Calculated properties

At the GFN1-xTB (tight binding) level, WMoS2Se2 (P3m1) (at 1.5 GPa) shows a computed band gap of 1.00 eV. When WMoS2Se2 (alloy, P63/mmc) is measured, the optical gap is 1.74 eV (nanostructure, UV-Vis absorbance).
At the HSE06@PBE level, CuAu-ordered GaP₀.₅As₀.₅ (P4̄m2) (+1% isotropic strain within the (001) plane) shows a computed band gap of 1.43 eV. Experiment gives unstrained GaP0.5As0.5 (alloy, F-43m) a band gap of 2.0 eV (300 K).
According to HSE06, Hf₃S₄Se₂ (P3̄m1) (+2% isotropic strain within the (0001) plane) has a computed band gap of 1.14 eV.
At the PBEsol level, NiB (Pm3̄m) shows a computed band gap of 0.00 eV. Measurements on NiB (Cmcm) find a band gap of 0 eV (metallic, no gap).
At the PBEsol level, Al₂B₃N₄Sb (Cm) shows a computed band gap of 0.00 eV.
According to PBE, ordered In₀.₅Ga₀.₅AlSe₃ (R3) has a computed band gap of 0.00 eV.
According to LDA, ordered InP₀.₁₂₅As₀.₈₇₅ (I4̄2m) (P = 2 GPa) has a computed band gap of 0.00 eV.
According to GLLB-SC, Zr2GeSiO8 (I-4) has a computed band gap of 6.94 eV.
According to rSCAN, WHfN₂ (P6̄m2) has a computed band gap of 0.00 eV.
According to HSE06, ScBN₂ (P3m1) has a computed band gap of 3.16 eV.
According to PBE, YLuAl2O6 (I-42m) (at 10 GPa) has a computed band gap of 3.82 eV.
At the LDA level, wurtzite MgO (P63mc) shows a computed band gap of 3.38 eV. Experiment gives MgO (Fm-3m) a band gap of 7.8 eV (direct).